Li2WO4 (C2/c) was studied in r2SCAN, where its volume equals 14.1 Å³ per atom. In the lab, Li2WO4 (R-3) shows a volume of 13.61 Å³/atom (diffraction).
Within r2SCAN, BaB2C2 (No. 127) is found to have a formation energy of -0.30 eV per atom.
Within r2SCAN, CaAu4Zn2 (No. 139) is found to have a shear modulus of 21 GPa and a Young's modulus of 60 GPa.
Within r2SCAN, Ni6AlP2 (No. 189) is found to have a volume of 11.2 Å³ per atom.
Mn2Ir (No. 141) was studied in r2SCAN, where its formation energy equals -0.41 eV per atom.
V2MoO8 (No. 12) was studied in r2SCAN, where its volume equals 12.5 Å³ per atom. As measured, V2MoO8 (Cmm2) has a volume of 13.18 Å³/atom (diffraction).
Li2Cu2F7 (No. 9) (double counting: following, kelvin: 600) was studied in PBEsol+DMFT at 600 K, paramagnetic, where its paramagnet's largest lasting local moment along one axis by DMFT equals 1.8 μB and its largest instantaneous local moment along one axis by DMFT equals 1.88 μB.
Within HSE06, K3ZnH5 (No. 140) is found to have a computed least direct gap of 4.86 eV.
monoclinic Li3InCl6 (C2/m) was studied in r2SCAN+rVV10, where its bulk modulus equals 25 GPa.
Within PBE, ScBeAl (No. 63) is found to have a volume of 15.6 Å³ per atom.
Ca3AlSb3 (Cmce) was studied in r2SCAN+rVV10, where its density equals 4.03 g/cm³, its energy above competing phases equals 27 meV/atom and its cohesive energy equals 3.68 eV/atom. Measurements on Ca3AlSb3 (orthorhombic, Pnma) find a density of 4.14 g/cm³ (calculated from X-ray cell).
Fr2AgAsBr6 (P4mm) was studied in r2SCAN+rVV10, where its computed band gap equals 0.20 eV.
Within HSE06, FeSi4P4 (No. 1) is found to have a computed band gap of 1.87 eV. In the lab, it shows a band gap of 1.18 eV (powder, diffuse reflectance).
Gd2OS2 (No. 14) was studied in r2SCAN+rVV10, where its volume equals 19.8 Å³ per atom. Experiment gives it a volume of 19.89 Å³/atom (293 K, diffraction).
LiCuO (No. 67) was studied in HSE06, where its computed band gap equals 2.44 eV.
Within r2SCAN, Mg2TeSe (R-3m) is found to have a computed least direct gap of 1.96 eV.
Within r2SCAN, Ca3Mn4Si4 (I4/mmm) is found to have a magnetic moment of 0.00 μB per atom.
RbCdAs (No. 194) was studied in r2SCAN+rVV10, where its formation energy equals -0.51 eV per atom.
Within r2SCAN+rVV10, TlCoMn3O8 (No. 160) is found to have a formation energy of -1.78 eV per atom.
Within r2SCAN, Hg10Te9 (No. 160) is found to have a magnetic moment of 0.00 μB per atom.
Within HSEsol, NaCuBe2As2 (No. 129) is found to have a volume of 15.4 Å³ per atom.
Na2CuFeO4 (No. 11) was studied in r2SCAN+U, where its formation energy equals -1.49 eV per atom.
Within HSEsol, triberyllium diphosphide (No. 137) is found to have a formation energy of -0.33 eV per atom.
K2ZnSiTe4 (No. 82) was studied in r2SCAN, where its magnetic moment equals 0.00 μB per atom.
Within r2SCAN, YMgAu2 (No. 225) is found to have a volume of 20.5 Å³ per atom.
CuRhO(PO4) (C2/c) was studied in a study of an altermagnet's splitting in HSE06 (with r2SCAN's k-mesh correction) (remark: from a coarse k-mesh), where its mean altermagnetic splitting in HSE06 equals 0.036 eV.
Within HSE06, lead(IV) fluoride (No. 88) is found to have a computed least direct gap of 3.60 eV.
Within r2SCAN with independent particles and HSE06's gap, at long wavelengths, cubic K2LiAlF6 (No. 225) (gap: HSE06, wavelength: 150, thickness: 500) is found to have a long-wave refractive index by independent particles of 1.42 and a long-wave birefringence by independent particles of 0.000. Experiment gives K2LiAlF6 (phase not stated) a refractive index of 1.391 (single crystal, at 589 nm, in the basal plane).
PdClF (No. 4) was studied in r2SCAN+rVV10, where its volume equals 18.0 Å³ per atom.
Ag2CuNbSe4 (No. 111) was studied in vdW-DF-cx, where its volume equals 25.9 Å³ per atom.
iron diiodide (No. 72) was studied in r2SCAN+rVV10, where its magnetic moment equals 0.00 μB per atom.
Within r2SCAN+U, 6H-BaFeO3 (P63/mmc) is found to have a formation energy of -2.19 eV per atom.